First-principles data

Crystal	Space group	Case	Functional	Remark	Result	experiment
Zr2CuZn6	P-3m1	-	DFT-PBEsol	-	volume 15.3 Å³ per atom	-
P2S3	Pnma	-	r2SCAN+D3(BJ)	-	formation enthalpy -0.10 eV/atom	P2S3 (phase not stated): formation enthalpy = -19.2 kcal/mol (relative to white phosphorus)
Zr4CN3	P4/mmm, tetragonal	-	DFT-r2SCAN	-	density of states within about 0.2 eV of the Fermi energy 0.292 states/eV per atom	-
In8Al	-	(100) film, about 10 Å thick, with Ga for the outermost In	DFT-PBEsol	-	density of states within about 0.2 eV of the Fermi energy 0.465 states/eV per atom	-
Pt4NiCu4	-	(001) thin film, about 7 Å thick (on the ordered crystal's own axes), with Li for the outermost Cu	WC	-	density of states within about 0.2 eV of the Fermi energy 0.911 states/eV per atom	-
tetragonal barium dioxide(100) surface	-	3.8 Å film	PET-OMat-S (machine-learned potential)	-	surface energy 0.59 J/m^2	-
HoTiGe	P4/nmm, tetragonal	-	WC	-	density of states within about 0.2 eV of the Fermi energy 6.144 states/eV per atom; spin polarization near the Fermi level -85.06 %; largest local magnetic moment (spin contribution) 3.633 μB	ordered moment = 10 μB (for Ho, at 2 K, by neutron diffraction, on a powder)
Fr2RbNbTe4	I-42m	-	HSEsol	-	calculated energy gap 1.89 eV	-
Ca2IrCuN	P4/mmm, tetragonal	-	DFT-PBEsol	-	density of states within about 0.4 eV of the Fermi energy 0.362 states/eV per atom	-
Sr7In3O2	P2/m, monoclinic	Zn_In center (next to 2 In and 10 Sr), 1 in 6	DFT-r2SCAN	-	density of states within about 0.4 eV of the Fermi energy 0.459 states/eV per atom	-
Mg2Cd2S3Te	R3m, rhombohedral	neutral V_S center (next to 3 Cd and 1 Mg), 32-atom cell, from the pure elements	PET-OMat-S (machine-learned potential)	-	formation energy E_f 3.17 eV	-
TaTi2O6	P42/mnm	-	DFT-HSE06	doubtful	calculated energy gap 0.84 eV	-
Mn2Au3Al	P4mm, tetragonal	neutral V_Al center, 24-atom cell	DFT-r2SCAN	-	density of states within about 0.4 eV of the Fermi energy 0.273 states/eV per atom; spin polarization near the Fermi level 1.15 %; M_tot per cell 34.57 μB; largest local magnetic moment (spin contribution) 4.350 μB	-
RuCu3S4	I-42m, tetragonal	neutral S_Ru center, 32-atom cell	DFT-r2SCAN	-	density of states within about 0.4 eV of the Fermi energy 0.445 states/eV per atom	-
LiCeCu2P2(11-20) surface	P-3m1, trigonal	7.9 Å film	DFT (LDA)	-	density of states within about 0.2 eV of the Fermi energy 1.648 states/eV per atom; spin polarization near the Fermi level 82.08 %; largest local magnetic moment (spin contribution) 0.889 μB	-
Hf2TaS5Te	P3m1, trigonal	Se_S center (site 4 of 5), 1 in 20	HSE06+D3(BJ)	-	density of states within about 0.4 eV of the Fermi energy 0.258 states/eV per atom	-
Ti2ZrMoC4	R3m, rhombohedral	Sc_Zr center, 1 in 4	r2SCAN+SOC	-	energy of substitution 0.13 eV	-
Hf4NbN4	I4/m, tetragonal	-	MACE-MPA-0 (machine-learned potential)	without LO-TO splitting	highest-frequency Γ mode without LO–TO splitting 511 cm-1	-
Mo3ReS5Se3	Cm	neutral S vacancy (site 5 of 5), 24-atom cell, from the pure elements	vdW-DF2	doubtful: it includes the strain energy of another functional's geometry	formation energy E_f 2.46 eV	-
Pd4NiPt4	I4/mmm, tetragonal	-	HISS	-	calculated energy gap 0.00 eV	-
WMo3S6Te2	Pm, monoclinic	neutral V_S center (site 2 of 6), 24-atom cell	r2SCAN+rVV10	-	mean outward displacement of first-shell atoms from the defect site -0.035 Å; maximum change in position of a host atom 0.083 Å	-
MgHg3S3Se	R3m	-	PET-MAD-S 1.6 (machine-learned potential)	-	wavenumber of the lowest-lying optical phonon at the Brillouin zone centre (negative if imaginary) 21.39 cm-1	-
SrPdCuAsSb(100) surface	P4/nmm, tetragonal	9.0 Å film	DFT-r2SCAN	doubtful	density of states within about 0.2 eV of the Fermi energy 0.355 states/eV per atom	-
Heusler ZrNi2Ga(110) surface	-	10.7 Å film	r2SCAN+SOC	-	surface energy 1.67 J/m^2	-
Ba2CaFeO6	Fm-3m, cubic	-	MACE-MPA-0 (machine-learned potential)	-	volume 14.5 Å³ per atom	-
W	Pm-3n	Hf substituting for W (12-fold site), 1 in 32	HISS	-	density of states within about 0.4 eV of the Fermi energy 0.341 states/eV per atom	-
H2CuSeO5	P-1, triclinic	-	PBEsol+D3(BJ)	doubtful: the run may have ended in a false, metastable or unconverged electronic or spin state	largest local magnetic moment (spin contribution) 0.002 μB	-
PbSi4	Imm2, orthorhombic	-	DFT-PBEsol	-	formation enthalpy 0.23 eV/atom	-
Ti2TaGe	P4/mmm	(110) surface, 11.7 Å film	PET-MAD-S 1.6 (machine-learned potential)	-	surface energy 2.01 J/m^2	-
Sc3Rh4Ga	R-3m, rhombohedral	Pt_Rh center (8-fold site), 1 in 16	DFT-HSE06	-	energy of substitution 0.20 eV	-
CuAg	Pmma, orthorhombic	-	SCAN	-	density of states within about 0.4 eV of the Fermi energy 0.308 states/eV per atom	-
Hf8C2N3	C2/m	neutral N vacancy (site 1 of 2), 26-atom cell, from the pure elements	r2SCAN+SOC	doubtful: it includes the strain energy of another functional's geometry	formation energy E_f 3.51 eV	-